* ZnSiN2 (space group R3m, #160), -4.5% (0001) biaxial strain: revPBE+D3(BJ) calculated band gap 0.7 eV
* SnSi5 (space group I-4m2, #119): GGA-PBEsol calculated band gap 0.0 eV
* rock-salt SrO (space group Fm-3m), -2% biaxial strain in the (001) plane: HSE06@PBE calculated band gap 4.9 eV [experimental value: unstrained SrO (Fm-3m): band gap 5.8 eV]
* NaInO2 (space group R-3m): PBE+U calculated band gap 0.8 eV [experimental value: NaInO2 (rhombohedral delafossite, R-3m): band gap 3.9 eV (powder, diffuse reflectance spectroscopy)]
* ZnO (space group F-43m, #216), -3% (111) biaxial strain: GW (G0W0@PBE) calculated band gap 1.8 eV [experimental value: unstrained ZnO (zinc blende, F-43m): band gap 3.27 eV]
* zincblende GaSb (space group F-43m, #216), external pressure of 2 GPa: GGA-PBEsol calculated band gap 0.3 eV [experimental value: GaSb (sphalerite, F-43m) at ambient pressure: band gap 0.7 eV]
* Sc2AlN3 (space group I4/mmm, #139), uniaxial [001] strain of +3%: revPBE calculated band gap 0.4 eV
* rhombohedral BaTiO3, +3% strain along the [0001] axis, no transverse cell relaxation: HSE calculated band gap 4.0 eV [experimental value: unstrained BaTiO3 (perovskite, P4mm): band gap 3.3 eV (approximate)]